formula; space group; system; method; remark; result; measured
Zn₂Sn₂As₃P; #5; calculated at 300 K; r2SCAN+rVV10; -; "lattice thermal conductivity (a) 19 W/(m K); lattice thermal conductivity (b) 19 W/(m K); lattice thermal conductivity (c) 18 W/(m K)"; ZnSnP0.5As1.5 (alloy, I-42d): thermal conductivity = 2.8 W/(m K) (300 K, flash thermal diffusivity)
BaCuScTe₂Se; #63; calculated at 600 K; r2SCAN+rVV10; -; "lattice thermal conductivity 1.2 W/(m K); isotopically pure lattice thermal conductivity 1.2 W/(m K); lattice thermal conductivity in 100 nm grains 1.1 W/(m K); lattice thermal diffusivity 0.82 mm²/s; isochoric heat capacity 1.52 MJ/(m³ K); heat capacity weighted anharmonic linewidth percent of frequency 7.6"; -
Sr₂TeI₂; #164; calculated at 300 K; r2SCAN+rVV10; -; "lattice thermal conductivity 1.9 W/(m K); isotopically pure lattice thermal conductivity 1.9 W/(m K); lattice thermal conductivity in 100 nm grains 1.4 W/(m K); lattice thermal diffusivity 2.0 mm²/s; isochoric heat capacity 0.97 MJ/(m³ K); heat capacity weighted anharmonic linewidth percent of frequency 1.4"; -
K₄Na₂SbAs; #187; calculated at 300 K; r2SCAN+rVV10; -; "lattice thermal conductivity (a) 1.1 W/(m K); lattice thermal conductivity (b) 1.1 W/(m K); lattice thermal conductivity (c) 0.93 W/(m K)"; -
alpha-Al₄SiC₄; -; calculated at 300 K; r²SCAN; -; "lattice thermal conductivity (a) 32 W/(m K); lattice thermal conductivity (b) 32 W/(m K); lattice thermal conductivity (c) 20 W/(m K)"; -
silver zinc telluride AgZnTe₂; #122; calculated at 300 K; r2SCAN+rVV10; "metallic, and in good metals electrons carry most of the heat; the lattice part leaves out scattering by electrons, so may be too high"; "lattice thermal conductivity 2.0 W/(m K); isotopically pure lattice thermal conductivity 2.0 W/(m K); lattice thermal conductivity in 100 nm grains 1.4 W/(m K); lattice thermal diffusivity 1.4 mm²/s; isochoric heat capacity 1.38 MJ/(m³ K); heat capacity weighted anharmonic linewidth percent of frequency 2.8"; -
magnesium palladium oxide Mg₂Pd₃O₈; #12; calculated at 600 K; r²SCAN; -; "lattice thermal conductivity 13 W/(m K); isotopically pure lattice thermal conductivity 13 W/(m K); lattice thermal conductivity in 100 nm grains 8.3 W/(m K); lattice thermal diffusivity 3.9 mm²/s; isochoric heat capacity 3.35 MJ/(m³ K); heat capacity weighted anharmonic linewidth percent of frequency 1.9"; -
LaSnSbO₆; #149; calculated at 300 K; r²SCAN; -; "lattice thermal conductivity (a) 9.4 W/(m K); lattice thermal conductivity (b) 9.4 W/(m K); lattice thermal conductivity (c) 6.4 W/(m K)"; -
lithium uranium nitride LiUN₂; #141; calculated at 600 K; r²SCAN; -; "lattice thermal conductivity (a) 4.6 W/(m K); lattice thermal conductivity (b) 4.6 W/(m K); lattice thermal conductivity (c) 5.7 W/(m K)"; -
CBTSe (BaCu₂SnSe₄); #40; calculated at 300 K; r2SCAN+rVV10; -; "lattice thermal conductivity 1.3 W/(m K); isotopically pure lattice thermal conductivity 1.3 W/(m K); lattice thermal conductivity in 100 nm grains 0.88 W/(m K); lattice thermal diffusivity 0.86 mm²/s; isochoric heat capacity 1.53 MJ/(m³ K); heat capacity weighted anharmonic linewidth percent of frequency 4.6"; -
HgBeTe2; I-42d; at 300 K; r2SCAN+rVV10; -; "lattice thermal conductivity 1.7 W/(m K); isotopically pure lattice thermal conductivity 1.7 W/(m K); lattice thermal conductivity in 100 nm grains 0.90 W/(m K); lattice thermal diffusivity 1.2 mm²/s; isochoric heat capacity 1.37 MJ/(m³ K); heat capacity weighted anharmonic linewidth percent of frequency 2.4"; -
Cu2SnS3; Cmc21; at 300 K; r²SCAN; -; "lattice thermal conductivity 7.1 W/(m K); isotopically pure lattice thermal conductivity 7.1 W/(m K); lattice thermal conductivity in 100 nm grains 3.2 W/(m K); lattice thermal diffusivity 3.7 mm²/s; isochoric heat capacity 1.90 MJ/(m³ K); heat capacity weighted anharmonic linewidth percent of frequency 2.3"; Cu2SnS3 (phase not stated): thermal conductivity = 2.8 W/(m K) (sample with excess chalcogen)